Computed values

crystal, symmetry, case, experiment, functional, remark, result
NiAs-type BiPt, P63/mmc, -, "a = 4.315, c = 5.49 Å (NiAs type, powder, 298 K, X-ray diffraction)", DFT-PBE, -, "density 14.18 g cm⁻³; average nearest-neighbor distance 2.849 Å; lattice parameter along the a axis 4.429 Å; unit cell dimension c 5.571 Å; ⟨dNN⟩ (Pt site, 8-fold coordination) 2.880 Å"
NaLiHg, P-6m2, on the lattice of NaAuHg, -, RPBE, without LO-TO splitting, maximum zone-center phonon frequency (no LO-TO splitting) 302 cm^-1
In2AlP2As, P3m1, -, -, DFT-PBEsol, -, calculated energy band gap 0.39 eV
rock-salt NbC, Fm-3m, at 4.5 GPa, "NbC (face-centred cubic, Fm-3m) at ambient pressure: density = 7.85 g/cm³ (theoretical density); NbC (rock salt, Fm-3m) at ambient pressure: a = 4.477 Å", DFT-PBEsol, -, lattice parameter along the a axis 4.423 Å; density 8.054 g cm⁻³; average nearest-neighbor distance 2.211 Å; d_min(C–first shell) 2.211 Å; maximum distance from C to its first-shell neighbors 2.211 Å; ΔV/V0 -1.347 %
CeOS, F-43m, -, -, PBE+D3(BJ), -, mean atomic volume 18.5 Å³/atom
Mg2PCl, P3m1, -, -, DFT (LDA), -, calculated energy band gap 1.53 eV
Al2S3 (aluminium sulphide), R-3c, -1.5% biaxial strain in the (0001) plane, -, DFT-PBE, -, mean atomic volume 17.1 Å³/atom
WMoS2Se2, P-6m2, +0.75% uniaxial strain along [1-100], -, r2SCAN+D3(BJ)-ATM, -, mean atomic volume 19.5 Å³/atom
Al2CS, R3m, -1% uniaxial strain along [1-100], -, DFT-PBE, -, average lateral strain 0.228 %
InAlAsSb, Pmm2, -, -, DFT-PBE, -, "density 4.737 g cm⁻³; average nearest-neighbor distance 2.617 Å; lattice parameter along the a axis 4.348 Å; lattice parameter b 4.398 Å; unit cell dimension c 6.205 Å; ⟨dNN⟩ (Al site, 4-fold coordination) 2.613 Å"
HfGeO4 (hafnium germanate), P-421m, -, -, PW91, -, calculated energy band gap 2.44 eV
CsKHCl, P4mm, -, -, SevenNet-l3i5 (machine-learned potential), -, c44 5.91 GPa; Voigt-Reuss-Hill Poisson ratio ν_VRH 0.280; longitudinal sound velocity vl (polycrystalline) 3.217 km/s; isotropic aggregate VS 1.779 km/s; Debye temperature ΘD from the average sound velocity 182.0 K
WMoS3Se, P3m1, -4.5% uniaxial strain along [0001], -, HSE06@PBE, -, calculated energy band gap 0.94 eV
ZrV2W3, Cmmm, -, -, DFT-PBE, -, electronic DOS in a window of about ±0.2 eV centered on the Fermi energy 0.914 states/eV per atom
CsGeI3 (caesium germanium iodide), R3m, -, "volume = 42.79 Å³/atom (293 K, diffraction)", MACE-MPA-0 (machine-learned potential), -, mean atomic volume 46.1 Å³/atom
InGaSb2, P3m1, -, -, DFT-PBE, -, formation energy from the elements -0.11 eV per atom
Cd4SbB3O10, Cm, -2% biaxial strain in the (010) plane, -, MACE-MPA-0 (machine-learned potential), -, strain energy per atom 5.298 meV per atom; ⟨σ∥⟩ (tension positive) -3.427 GPa
TeSe, Cmcm, -, -, BLYP, doubtful: it includes the strain energy of another functional's geometry, total energy with respect to the P4/mmm-ordered phase -11.60 meV per atom
YLuO3, P3m1, -, -, DFT-PBE, -, mean atomic volume 13.1 Å³/atom
Mo2NbGe6, C222, -, -, PET-OMat-S (machine-learned potential), -, frequency of the lowest Γ-point optical mode (negative values denote imaginary frequencies) 114.4 cm^-1
cotunnite-type calcium dihydride, -, -, formation enthalpy = -181.5 kJ/mol (orthorhombic), PW91, -, formation energy from the elements -0.69 eV per atom
Mg2Pb2SeTe3, Fmm2, -, -, DFT-PBE, -, CBM effective mass 0.45 m_0
YScGaN3, Imm2, -, -, PBEsol0, -, calculated lowest direct bandgap 3.332 eV
MoS2 (molybdenum(IV) sulfide), -, 2D form, -, PW91, -, electron affinity χ 4.24 eV
InLiO, P4/mmm, +1.5% biaxial strain in the (110) plane, -, PET-OMAD-S (machine-learned potential), -, strain energy per atom 2.677 meV per atom; ⟨σ∥⟩ (tension positive) 2.083 GPa
GeS2 (germanium(IV) sulfide), -, 2D form, -, DFT-PBEsol, -, calculated lowest direct bandgap 1.663 eV
hexagonal pentaniobium trisilicide, -, -, Nb5Si3 (I4/mcm): volume = 15.91 Å³/atom (diffraction), DFT-PBE, -, mean atomic volume 16.3 Å³/atom
Hg2Zn5S6Te, R3m, +1% biaxial strain in the (0001) plane, -, DFT (LDA), -, mean atomic volume 22.0 Å³/atom
Zn2SSe, P3m1, -1.5% biaxial strain in the (0001) plane, -, PET-OMat-S (machine-learned potential), -, mean atomic volume 21.4 Å³/atom
ZnCr2O4, Fd-3m, +1.2% biaxial strain in the (001) plane, -, DFT-r2SCAN, not the ground state, maximum local spin moment 2.453 Bohr magnetons; strain energy per atom 2.479 meV per atom; ⟨σ∥⟩ (tension positive) 3.174 GPa
shandite-type Co3In2S2, -, -, -, RPBE, -, electronic DOS in a window of about ±0.2 eV centered on the Fermi energy 0.698 states/eV per atom
SiGe, Imm2, -, -, GFN1-xTB (tight binding), -, mean atomic volume 23.1 Å³/atom